Computed values

compound, symmetry, case, method, remark, result, expt.
K2WO4, P-1, "Ta substituting for W, 1 in 4", HSE06@PBE, -, calculated widest band gap in the vicinity of the Fermi level 4.558 eV; calculated highest occupied to lowest unoccupied eigenvalue gap 1.194 eV; total spin moment per cell 1 μ_B; maximum local spin moment 0.305 μ_B, -
Mg2SnSiN4, "I-4, #82", -, DFT (LDA), -, calculated widest band gap in the vicinity of the Fermi level 2.293 eV; calculated highest occupied to lowest unoccupied eigenvalue gap 2.293 eV, -
Ga2Al4PAs5, "Cm, #8", "Si_As (site 1 of 5), 1/15 substitution", PBE+D3(BJ), -, calculated widest band gap in the vicinity of the Fermi level 0.915 eV; calculated highest occupied to lowest unoccupied eigenvalue gap 0.000 eV, -
ordered In0.5Ga0.5N, "P3m1, #156", "P_N (site 3 of 6), 1/18 substitution", PW91, -, calculated widest band gap in the vicinity of the Fermi level 0.266 eV; calculated highest occupied to lowest unoccupied eigenvalue gap 0.266 eV, "In0.5Ga0.5N (alloy, wurtzite, P63mc): band gap = 1.75 eV (film, 295 K, optical absorption)"
TiGeO4, "Cmmm, #65", "V_O^{0} (next to 1 Ge and 2 Ti), 24 atoms per supercell", DFT-PBE, -, calculated widest band gap in the vicinity of the Fermi level 1.101 eV; calculated highest occupied to lowest unoccupied eigenvalue gap 1.101 eV, -
MgZn2O3, Cm, "Al substituting for Zn (site 1 of 4), 1 in 12", DFT-r2SCAN, -, calculated widest band gap in the vicinity of the Fermi level 2.087 eV; calculated highest occupied to lowest unoccupied eigenvalue gap 0.000 eV, "MgZn2O3 (alloy, P63mc): band gap = 3.99 eV (film, optical transmission)"
zinc telluride, -, -, DFT-PBE, -, calculated widest band gap in the vicinity of the Fermi level 1.124 eV; calculated highest occupied to lowest unoccupied eigenvalue gap 1.124 eV, band gap = 2.26 eV (298 K)
ordered Ge1.5Si1.5N4, "P31c, #159", "Sb_Si, 1/6 substitution", HSE06@PBE, -, calculated widest band gap in the vicinity of the Fermi level 1.775 eV; calculated highest occupied to lowest unoccupied eigenvalue gap 1.057 eV; total spin moment per cell 0.999 μ_B; maximum local spin moment 0.172 μ_B, -
MnBi2Se4, "P-1, #2", -, DFT (LDA), not the ground state, calculated widest band gap in the vicinity of the Fermi level 0.385 eV; calculated highest occupied to lowest unoccupied eigenvalue gap 0.385 eV, -
boron subarsenide (B6As), -, -, HSE06@PBE, -, calculated widest band gap in the vicinity of the Fermi level 3.407 eV; calculated highest occupied to lowest unoccupied eigenvalue gap 3.407 eV, band gap = 3.47 eV
MgRh2O4, "I41/amd, #141", "Ru_Rh, 1/8 substitution", DFT-HSE06, -, calculated widest band gap in the vicinity of the Fermi level 2.110 eV; calculated highest occupied to lowest unoccupied eigenvalue gap 2.110 eV; total spin moment per cell 1 μ_B; maximum local spin moment 0.887 μ_B, -
platinum monosulfide, "P42/mmc, #131", -, rSCAN, -, calculated widest band gap in the vicinity of the Fermi level 0.696 eV; calculated highest occupied to lowest unoccupied eigenvalue gap 0.696 eV, "band gap = 0.64 eV (tetragonal, B17, polycrystal, thermal gap, p-type)"